{"formula": "Al4PAs2Sb", "sg": "I-42m", "xc": "LMBJ", "computed smallest direct gap [eV]": 1.844}
{"formula": "SnSi7C8", "sg": "P-4m2", "xc": "DFT-PBEsol", "volume [Å³ per atom]": 11}
{"formula": "MoPt2-type CrNi2", "xc": "DFT-r2SCAN", "remark": "without LO-TO splitting", "highest zone-center phonon frequency [cm⁻¹]": 288}
{"formula": "TaMnCoAl", "sg": "F-43m", "xc": "evGW0@r2SCAN", "computed smallest direct gap [eV]": 0.391}
{"formula": "In2Al2NP3", "sg": "Amm2", "case": "under biaxial strain of -3% in the (001) plane", "xc": "DFT-PBEsol", "energy relative to the unstrained cell [meV/atom]": 12.65, "mean in-plane stress, positive in tension [GPa]": -3.506}
{"formula": "Pd4Pt2Ge3", "sg": "Amm2", "xc": "DFT-PBEsol", "transverse speed of sound in a polycrystal [km/s]": 1.964, "elastic Debye temperature [K]": 268.0}
{"formula": "YSeF", "sg": "P-6m2", "xc": "r2SCAN+rVV10+SOC", "volume [Å³ per atom]": 18, "measured": "YSeF (Pnma): volume 21.28 Å³/atom (diffraction)"}
{"formula": "LuCo", "sg": "P21/m", "xc": "DFT-HSE06", "remark": "doubtful: it relaxed to a cell whose proportions differ from the given one's by over 8%", "density of states within about 0.4 eV of the Fermi level [states/eV per atom]": 0.479, "highest zone-centre vibration of the computed cell [cm⁻¹]": 256.5}